DFT-PBEsol predicts that AgAl in #59 (-1.2% biaxial strain in the (010) plane) (remark: doubtful: it includes the strain energy of another functional's geometry) has a strain-induced change in total energy of -3.363 meV/atom.
DFT (r2SCAN) predicts that Al2AsN in #123 (-4.5% uniaxial strain along [100], other dimensions held) (remark: without LO-TO splitting) has a top zone-centre optical mode of 501 cm-1.
DFT (r2SCAN) predicts that Pb2HfTiO6 in #25 (+0.8% biaxial strain in the (001) plane) has a computed lowest direct band-gap energy E_dir of 2.744 eV.
r²SCAN0 predicts that Na3V6N11 in P4bm (+3.6% biaxial strain in the (100) plane, other dimensions held) has a computed electronic band gap of 2.31 eV.
DFT-PBE predicts that Ce2Cl3Br3 in #6 (-1.2% uniaxial strain along [010]) has a distance from chlorine to the furthest atom in its first coordination sphere of 3.625 angstrom and a mean ε_trans of 0.720 %.
RPBE gives Mn3Sn in #194 (no spin) (remark: doubtful: it includes the strain energy of another functional's geometry) a ΔE vs. FM start of 324.8 meV per Mn atom.
PBE0@PBE gives InGa3Se3S in #156 (+2.25% biaxial strain in the (0001) plane, other dimensions held) a computed lowest direct band-gap energy E_dir of 1.567 eV.
rVV10 predicts that Hf6TaC7 in R-3m has a computed electronic band gap of 0.00 eV.
rSCAN gives SnGeSSe in #160 a computed electronic band gap of 0.40 eV.
DFT (r2SCAN) predicts that hieratite (K2SiF6) has a lowest ω_opt(Γ) (< 0 if imaginary) of 68.93 cm-1, an ε_∞ (isotropic average) of 1.863, a static refractive index n(0) averaged over directions of 1.365 and an optical birefringence (extraordinary minus ordinary) of 0.000. In the lab, it shows a refractive index of 1.3391 (I1_1 type, at 589 nm).
DFT-PBE gives PdNi7Si4 in #164 (at 5 GPa) a density of states N(E) averaged over approximately E_F ± 0.4 eV of 0.488 states/eV per atom.
AM05 predicts that Sr2Pt5Cd5 in #38 has a density of states N(E) averaged over approximately E_F ± 0.4 eV of 0.413 states/eV per atom.
r²SCAN+D4 gives Mg6AuAg in #139 a density of states N(E) averaged over approximately E_F ± 0.4 eV of 0.314 states/eV per atom.
hybrid DFT (HSE06) predicts that ilmenite-type MgSnO3 (+1.5% uniaxial strain along [0001]) has a computed electronic band gap of 4.40 eV. When MgSnO3 (phase not stated) is measured, the optical gap is 3.38 eV (film, direct allowed, spray-deposited from 1:1 Mg:Sn solution, annealed at 500 C, Tauc plot).
SevenNet-l3i5 (machine-learned potential) predicts that PbSnSeTe in #160 has a volume of 31.3 Å³/atom.
DFT-PBE gives NbV in #65 (+1.2% biaxial strain in the (010) plane) a computed electronic band gap of 0.00 eV.
DFT-PBE predicts that Li2ZrMoO6 in #146 (+4.5% shear strain between [11-20] and [0001]) (remark: doubtful) has an average electron effective mass of 1.79 m₀.
optB86b-vdW gives Hf5S3Se7 in #8 (remark: doubtful: it includes the strain energy of another functional's geometry) a formation energy from the elements of -1.47 eV/atom.
MACE-MPA-0 (machine-learned potential) predicts that LuAuSn in #216 has a volume of 24.4 Å³/atom. Measurements on it find a volume of 23.58 Å³/atom (diffraction).
DFT-PBE gives YLuAl2O6 in #121 (at 5 GPa) a ΔV/V_0 of -2.406 %.
DFT-PBE predicts that HfMnB in #189 has a density of states N(E) averaged over approximately E_F ± 0.2 eV of 0.606 states/eV per atom, a spin polarisation in the vicinity of the Fermi level of -23.94 % and a largest atomic spin magnetic moment of 1.569 μ_B.
DFT-PBE gives BaCd4La in #216 (remark: doubtful: it includes the strain energy of another functional's geometry) a formation energy from the elements of -0.32 eV/atom.
DFT-PBE gives Ni2InSb in Pmn21 (-0.75% uniaxial strain along [010]) a density of states N(E) averaged over approximately E_F ± 0.2 eV of 0.373 states/eV per atom.
DFT-PBEsol predicts that SrY2CoO5 in #71 (spins ferromagnetic) has a volume of 12.8 Å³/atom.